Task: estimate the r²SCAN result for Mo₄Cu₃ (Fmmm, #69).
Answer: volume 13.9 Å³ per atom

Q: What does HSE06 give for Rb₂Sc₂Sb₂S (I4/mmm, #139)?
A: The calculated band gap is 0.00 eV.

Q: What does LDA give for ordered Si₀.₅Sn₀.₅ (Cm, #8) (biaxially strained by -0.5% in the (001) plane)?
A: The energy relative to the unstrained cell is 0.534 meV/atom and the mean in-plane stress, positive in tension is -0.624 GPa.

Task: estimate the SOGGA result for HfAlGe (Cmcm, #63) (biaxially strained by -0.75% in the (001) plane).
Answer: volume 17.1 Å³ per atom

Task: estimate the PBEsol result for SrAlGeH (P3m1) (+2% biaxial strain in the (10-10) plane).
Answer: volume 19.3 Å³ per atom

Task: estimate the PBEsol result for HfMn₂Zn₃ (P4/mmm, #123) (remark: not the ground state; without LO-TO splitting).
Answer: highest zone-center phonon frequency 233 cm⁻¹

Task: estimate the LDA result for Rh₅Sn₃ (Cmmm, #65) (biaxially strained by -3.6% in the (001) plane).
Answer: density of states within about 0.2 eV of the Fermi level 0.643 states/eV per atom

Task: estimate the r²SCAN result for B11 TiAu (uniaxial [001] strain of +0.8%).
Answer: lattice constant a 3.317 Å, lattice constant c 6.139 Å, density 12.04 g/cm³, mean distance to the nearest neighbour 2.722 Å, shortest distance from Au to its first shell of neighbours 2.722 Å and longest distance from Au to its first shell of neighbours 3.317 Å
Experimentally, unstrained TiAu (TiCu type (B11), P4/nmm) has a = 3.33 Å (room-temperature phase).

Task: estimate the PET-MAD-S 1.6 (machine-learned potential) result for In₆P₃NSb₂ (P3m1, #156).
Answer: formation energy -0.11 eV per atom

Task: estimate the HSE06+D3 result for MgGeO₃ (P2₁/m, #11) (uniaxial [010] strain of +1.5%).
Answer: calculated band gap 5.07 eV
In the lab, unstrained MgGeO3 (Pbca) shows an optical gap of 5.68 eV (polycrystal, 295 K, diffuse reflectance).

Task: estimate the HSEsol result for Na₂FeBr₄ (Cmmm, #65) (FM configuration).
Answer: net magnetic moment 0.57 μB per atom

Task: estimate the B1WC result for AgGaSO (C2, #5) (remark: doubtful: a label or description may not fit the structure that was computed).
Answer: calculated band gap 1.07 eV

Task: estimate the r²SCAN result for PdAuSn (F-43m, #216) (remark: doubtful: two programs disagree under PBEsol).
Answer: reflectance at 589 nm 64.40 %, refractive index at 589 nm 1.179 and refractive index at 193 nm 1.205

Task: estimate the r²SCAN result for ordered HfGa₀.₇₅Al₀.₂₅ (Pmm2, #25).
Answer: density of states within about 0.2 eV of the Fermi level 0.500 states/eV per atom, shear modulus (Hill average) 73.79 GPa, Young's modulus (Hill average) 185.8 GPa, Poisson's ratio (Hill average) 0.259, longitudinal speed of sound in a polycrystal 4.631 km/s and transverse speed of sound in a polycrystal 2.642 km/s

Task: estimate the PET-MAD-S 1.6 (machine-learned potential) result for Ca4ZnPb2 (R-3m) (on the lattice of Ca4HgPb2).
Answer: shear modulus (Hill average) 22.97 GPa, Young's modulus (Hill average) 54.30 GPa, elastic constant C11 59.35 GPa, elastic constant C12 13.28 GPa, elastic constant C13 12.57 GPa and elastic constant C33 60.58 GPa

Task: estimate the GAM result for ScHfFeGe2 (C2/m).
Answer: formation energy -0.39 eV per atom